Computed values

Within r²SCAN, Zr2Co5GeB2 (P4/mbm) is found to have a mean atomic volume of 11.5 Å^3/atom.

Within r²SCAN, C15 Pt2Ca (Fd-3m) is found to have a mean atomic volume of 18.7 Å^3/atom.

Within r2SCAN+rVV10, orthorhombic HgBaSe2 (Pmc21) is found to have a mean atomic volume of 31.0 Å^3/atom. Measurements on it find a volume of 30.76 Å³/atom (153 K, diffraction).

BaCu2SnS4 (P3121) was studied in r²SCAN, where its mean atomic volume equals 23.2 Å^3/atom.

trigonal Ti14V8SiCH3Se42 (P3) was studied in r2SCAN+rVV10, where its mean atomic volume equals 21.3 Å^3/atom.

rhombohedral ordered Sc0.5Al0.5N (R-3m) was studied in HSE06, where its mean atomic volume equals 9.8 Å^3/atom.

trigonal Bi2CoZr (P3m1) was studied in r²SCAN, where its mean atomic volume equals 23.5 Å^3/atom.

Within r²SCAN, monoclinic TiNbO7P (Pc) is found to have a mean atomic volume of 11.4 Å^3/atom.

orthorhombic BeIr2SrB (Fdd2) was studied in PBEsol, where its mean atomic volume equals 15.9 Å^3/atom.

monoclinic InCuTeS (Cc) was studied in r2SCAN+rVV10, where its mean atomic volume equals 25.0 Å^3/atom.

orthorhombic ScZnLiO3 (Pnma) was studied in r2SCAN+rVV10, where its mean atomic volume equals 9.8 Å^3/atom.

Within r²SCAN, trigonal SrO (P-3m1) is found to have a mean atomic volume of 17.1 Å^3/atom. Experiment gives SrO (Fm-3m) a volume of 17.18 Å³/atom (diffraction).

trigonal LuBaHO2 (P3221) was studied in r²SCAN, where its mean atomic volume equals 15.9 Å^3/atom.

orthorhombic ordered Ba0.75Sr2.25BiBr3 (Pmmm) was studied in r²SCAN, where its mean atomic volume equals 40.7 Å^3/atom.

Within r²SCAN, orthorhombic RhNbSi (Pnma) is found to have a mean atomic volume of 14.6 Å^3/atom. As measured, it has a volume of 14.48 Å³/atom (diffraction).

Within r²SCAN, hexagonal Pt2Si3 (P-6m2) is found to have a mean atomic volume of 17.3 Å^3/atom.